First-principles data

According to DFT (r2SCAN), LuSc<sub>3</sub>N<sub>4</sub> (P-43m, #215) (remark: without LO-TO splitting) has a highest phonon wavenumber at q = 0 (without LO–TO splitting) of 613 cm⁻¹.

At the r2SCAN+rVV10 level, FeC<sub>4</sub>O<sub>4</sub> (Ibam, #72) (remark: without LO-TO splitting) shows a highest phonon wavenumber at q = 0 (without LO–TO splitting) of 2174 cm⁻¹.

According to PET-MAD-S 1.6 (machine-learned potential), CaSF (C2/m) (on the lattice of BaSF) (remark: without LO-TO splitting) has a highest phonon wavenumber at q = 0 (without LO–TO splitting) of 440 cm⁻¹.

Experiment gives BaSi2 (orthorhombic, Pnma) a highest zone-centre phonon of 486 cm⁻¹ (film, Raman microscopy). According to HSEsol, EuGe2-type barium silicide (remark: without LO-TO splitting) has a highest phonon wavenumber at q = 0 (without LO–TO splitting) of 424 cm⁻¹.

At the PET-MAD-S 1.6 (machine-learned potential) level, Ca4Se3Te (I4/mmm) (remark: without LO-TO splitting) shows a highest phonon wavenumber at q = 0 (without LO–TO splitting) of 226 cm⁻¹.

According to PET-MAD-S 1.6 (machine-learned potential), low-pressure magnesium boronitride (+1.5% (0001) biaxial strain, out-of-plane dimension fixed) (remark: without LO-TO splitting) has a highest phonon wavenumber at q = 0 (without LO–TO splitting) of 1774 cm⁻¹.

According to SOGGA, Sc<sub>2</sub>RuPt (P4/mmm, #123) (+1% isotropic strain within the (100) plane) (remark: without LO-TO splitting) has a highest phonon wavenumber at q = 0 (without LO–TO splitting) of 331 cm⁻¹.

At the DFT (PBEsol) level, LuPt (Cmcm) (on the lattice of YPt) (remark: without LO-TO splitting) shows a highest phonon wavenumber at q = 0 (without LO–TO splitting) of 120 cm⁻¹.

At the DFT (PBEsol) level, Pt<sub>3</sub>Ga (Pm-3m, #221) (constrained to the Pt<sub>3</sub>Sn lattice) (remark: without LO-TO splitting) shows a highest phonon wavenumber at q = 0 (without LO–TO splitting) of 154 cm⁻¹.

According to DFT (PBEsol), Ba2PtZnN (P4/mmm) (remark: doubtful; without LO-TO splitting) has a highest phonon wavenumber at q = 0 (without LO–TO splitting) of 814 cm⁻¹.

At the DFT (PBEsol) level, L21 MnCo<sub>2</sub>Sn (uniaxial [110] strain of -1.5%) (remark: without LO-TO splitting) shows a highest phonon wavenumber at q = 0 (without LO–TO splitting) of 258 cm⁻¹.

According to DFT (PBEsol), Ti<sub>2</sub>NiAu (P4mm, #99) (+2.4% isotropic strain within the (100) plane) (remark: without LO-TO splitting) has a highest phonon wavenumber at q = 0 (without LO–TO splitting) of 291 cm⁻¹.

At the DFT (r2SCAN) level, Ga3NAs2 (P3m1) (remark: without LO-TO splitting) shows a highest phonon wavenumber at q = 0 (without LO–TO splitting) of 580 cm⁻¹.

According to DFT (PBEsol), Ca<sub>2</sub>BiNbO<sub>6</sub> (C2/m, #12) (remark: without LO-TO splitting) has a highest phonon wavenumber at q = 0 (without LO–TO splitting) of 728 cm⁻¹.

According to MEAM (force field), L11 PtCu (R-3m, #166) (+1.5% isotropic strain within the (11-20) plane) (remark: without LO-TO splitting) has a highest phonon wavenumber at q = 0 (without LO–TO splitting) of 156 cm⁻¹.

At the r2SCAN+rVV10 level, bismuth tribromide (BiBr<sub>3</sub>) (C2/m, #12) (+1% isotropic strain within the (001) plane) (remark: without LO-TO splitting) shows a highest phonon wavenumber at q = 0 (without LO–TO splitting) of 165 cm⁻¹.

According to hybrid DFT (HSE06), Ca<sub>2</sub>HgPb (Fm-3m, #225) (constrained to the Ca<sub>2</sub>HgGe lattice) (remark: without LO-TO splitting) has a highest phonon wavenumber at q = 0 (without LO–TO splitting) of 195 cm⁻¹.

At the SevenNet-l3i5+D3(BJ) (machine-learned potential) level, ordered Zn<sub>0.5</sub>Hg<sub>0.5</sub>S (P3m1, #156) (constrained to the ZnHgSe<sub>2</sub> lattice) (remark: without LO-TO splitting) shows a highest phonon wavenumber at q = 0 (without LO–TO splitting) of 262 cm⁻¹.

Experimentally, unstrained GeO2 (rutile, P42/mnm) has a highest zone-centre phonon of 870 cm⁻¹ (B2g Raman). According to AM05, argutite (germanium oxide) (sheared by +6.75% between the [001] and [110] axes) (remark: without LO-TO splitting) has a highest phonon wavenumber at q = 0 (without LO–TO splitting) of 816 cm⁻¹.

According to DFT (PBEsol), CsRbLi2Te2 (P4mm) (remark: without LO-TO splitting) has a highest phonon wavenumber at q = 0 (without LO–TO splitting) of 315 cm⁻¹.

According to DFT (PBEsol), ZrCoAs (F-43m, #216) (-1.2% isotropic strain within the (001) plane) (remark: without LO-TO splitting) has a highest phonon wavenumber at q = 0 (without LO–TO splitting) of 267 cm⁻¹.

At the DFT (PBEsol) level, stannite Cu2MnSnS4 (I-42m) (+1.5% biaxial strain in the (110) plane, other dimensions held) (remark: without LO-TO splitting) shows a highest phonon wavenumber at q = 0 (without LO–TO splitting) of 316 cm⁻¹.

At the DFT (PBEsol) level, AgSnGaF6 (P312) (at 10 GPa) (remark: without LO-TO splitting) shows a highest phonon wavenumber at q = 0 (without LO–TO splitting) of 538 cm⁻¹.

In the lab, MoO2 (monoclinic, P21/c) shows a highest zone-centre phonon of 740 cm⁻¹ (film, Raman spectroscopy). According to DFT (r2SCAN), molybdenum(IV) oxide (MoO<sub>2</sub>) (P4<sub>2</sub>/mnm, #136) (constrained to the VO<sub>2</sub> lattice) (remark: without LO-TO splitting) has a highest phonon wavenumber at q = 0 (without LO–TO splitting) of 900 cm⁻¹.

At the DFT (PBEsol) level, Y<sub>3</sub>ZnCu<sub>2</sub> (P4/mmm, #123) (remark: without LO-TO splitting) shows a highest phonon wavenumber at q = 0 (without LO–TO splitting) of 165 cm⁻¹.

At the optB88-vdW level, fluorite-type PtSn<sub>2</sub> (-1.2% isotropic strain within the (110) plane) (remark: without LO-TO splitting) shows a highest phonon wavenumber at q = 0 (without LO–TO splitting) of 135 cm⁻¹.

Experimentally, CaO (Fm-3m) has a highest zone-centre phonon of 295 cm⁻¹ (infrared dielectric response). According to DFT (r2SCAN), calcia (CaO) (F-43m, #216) (remark: without LO-TO splitting) has a highest phonon wavenumber at q = 0 (without LO–TO splitting) of 384 cm⁻¹.

According to DFT (PBEsol), Pb<sub>2</sub>Ti<sub>3</sub>O<sub>8</sub> (C2/m, #12) (+0.5% isotropic strain within the (010) plane) (remark: without LO-TO splitting) has a highest phonon wavenumber at q = 0 (without LO–TO splitting) of 660 cm⁻¹.

According to hybrid DFT (HSE06), LaLuCu<sub>2</sub>O<sub>2</sub>Se<sub>2</sub> (P4mm, #99) (remark: without LO-TO splitting) has a highest phonon wavenumber at q = 0 (without LO–TO splitting) of 491 cm⁻¹.

According to DFT (r2SCAN), ordered KCl<sub>0.2</sub>I<sub>0.8</sub> (Immm, #71) (remark: without LO-TO splitting) has a highest phonon wavenumber at q = 0 (without LO–TO splitting) of 145 cm⁻¹.

According to PET-OMAD-S (machine-learned potential), TaNbCo<sub>4</sub>Al<sub>6</sub> (I4/mmm, #139) (+1% isotropic strain within the (100) plane) (remark: without LO-TO splitting) has a highest phonon wavenumber at q = 0 (without LO–TO splitting) of 381 cm⁻¹.

According to PET-OMat-S (machine-learned potential), Hf<sub>2</sub>ZnN (R-3m, #166) (-1.2% isotropic strain within the (0001) plane) (remark: without LO-TO splitting) has a highest phonon wavenumber at q = 0 (without LO–TO splitting) of 537 cm⁻¹.